DFT results

Cu1 Mg2 Nb2 O8 in C2/c
functional: r²SCAN
computed minimum direct band gap: 0.88 eV

Ca3 Cr2 O12 Si3 in Ia-3d
functional: HSE06
computed minimum direct band gap: 5.36 eV

Li3 Np2 Sc1 Se6 in C2/m
functional: HSE06
computed minimum direct band gap: 1.66 eV

C3H8CaNO7P in P21
functional: HSE06
computed minimum direct band gap: 6.83 eV
computed band-gap energy (incl. SOC): 6.74 eV

Ca2 O3 Rb2 in P21/c
functional: HSE06
computed minimum direct band gap: 3.95 eV
computed band-gap energy (incl. SOC): 3.87 eV

Cs5 I4 N2 in P2/m
functional: HSE06
computed minimum direct band gap: 1.80 eV
computed band-gap energy (incl. SOC): 1.66 eV

Ag1 Br1 Ga1 I3 in P1
functional: HSE06
computed minimum direct band gap: 3.49 eV
computed band-gap energy (incl. SOC): 3.19 eV
computed direct band gap with SOC: 3.19 eV

Br6 K2 W1 in I4/m
functional: HSE06
computed minimum direct band gap: 1.28 eV

C3 Co1 N3 Sr3 in P63/m
functional: HSE06
computed minimum direct band gap: 2.02 eV
computed band-gap energy (incl. SOC): 1.69 eV

O12 Sc4 Ti3 in P-1
functional: HSE06
computed minimum direct band gap: 4.53 eV
computed band-gap energy (incl. SOC): 4.53 eV

β-HfMo2O8 in C2/c
functional: GW (G0W0 from r2SCAN)
computed minimum direct band gap: 4.93 eV
Z factor at the valence band edge: 0.75
spectral weight of the quasiparticle peak at the CBM: 0.78
computed band-gap energy (incl. SOC): 4.84 eV
computed direct band gap with SOC: 4.93 eV

Ba2 Cs1 F11 Mn2 in I4/mmm
functional: HSE06
computed minimum direct band gap: 3.80 eV

Sr6YSc(BO3)6 in R-3
functional: HSE06
computed minimum direct band gap: 6.61 eV
computed band-gap energy (incl. SOC): 6.55 eV

Fe1 Nb1 Rb1 Te3 in P21/m
functional: HSE06
computed minimum direct band gap: 0.35 eV

germanium phosphide in P-3m1
functional: HSE06
computed minimum direct band gap: 1.34 eV
computed band-gap energy (incl. SOC): 0.36 eV
computed direct band gap with SOC: 1.33 eV
experimental value: GeP (C2/m): band gap 0.9 eV

AgNb13O33 in C2
functional: HSE06
computed minimum direct band gap: 3.33 eV
computed band-gap energy (incl. SOC): 3.08 eV

F4 In1 Pb1 in P-1
functional: HSE06
computed minimum direct band gap: 3.75 eV
computed band-gap energy (incl. SOC): 3.45 eV
computed direct band gap with SOC: 3.48 eV

Fr3 O4 Os1 in I4/mmm
functional: HSE06
computed minimum direct band gap: 1.75 eV

Cu1 O7 P2 Zn1 in P-1
functional: HSE06
computed minimum direct band gap: 4.19 eV

B2 O6 Pb1 Pd1 in R-3
functional: HSE06
computed minimum direct band gap: 2.78 eV
computed band-gap energy (incl. SOC): 2.67 eV
computed direct band gap with SOC: 2.76 eV

C8H8Br2N2OSTe in P-1
functional: HSE06
computed minimum direct band gap: 2.38 eV
computed band-gap energy (incl. SOC): 2.16 eV
computed direct band gap with SOC: 2.37 eV

O8 Pb1 Pt1 S2 in C2/m
functional: HSE06
computed minimum direct band gap: 3.77 eV
computed band-gap energy (incl. SOC): 3.63 eV
computed direct band gap with SOC: 3.66 eV

La4O4Se3 in Amm2
functional: HSE06
computed minimum direct band gap: 2.28 eV
computed band-gap energy (incl. SOC): 2.23 eV
experimental value: band gap 1.89 eV (diffuse reflectance)

Cl8 Fe2 V1 in C2/m
functional: HSE06
computed minimum direct band gap: 1.91 eV